Calculated properties

| Crystal | Space group | System | Functional | Remark | Result | experimental value |
|---|---|---|---|---|---|---|
| Mo₃Rh₂Pt | P6̄m2 | - | MACE-MPA-0 (machine-learned potential) | - | min. optical phonon freq. at Γ (imag. as negative) 64.27 1/cm | - |
| 1T-HfS₂ | P3̄m1 | P = 2 GPa | HSE06+D3 | - | calculated electronic band gap 1.65 eV | HfS2 (1T octahedral layered, P-3m1) at ambient pressure: band gap 1.96 eV |
| MnAl | P4/mmm | - | HSE | - | electronic DOS in a window of about ±0.2 eV centered on the Fermi energy 0.318 states/eV per atom; spin polarization ratio near the Fermi energy -55.66 %; maximum site-projected spin moment 3.900 μ_B | MnAl (τ, P4/mmm): ordered moment 1.94 μB (for Mn) |
| ordered Ga₀.₅Al₀.₅BN₂ | R3m | biaxially strained by +0.5% in the (0001) plane | HLE17 | - | calculated minimum direct energy gap 4.032 eV | - |
| MgSnO₃ | R32 | - | PET-OMat-S (machine-learned potential) | without LO-TO splitting | ω_max(Γ) 614 1/cm | - |
| B₃P₂Sb | Imm2 | P = 2 GPa | AM05 | - | volume 13.4 Å^3/atom | - |
| ordered Sn₀.₂₅Ge₁.₇₅Pb | P3m1 | - | HSE | - | volume 29.6 Å^3/atom | - |
| MnGa₄ | Im3̄m | P = 8 GPa | LDA+SOC | - | net magnetization 0.00 μB/atom | - |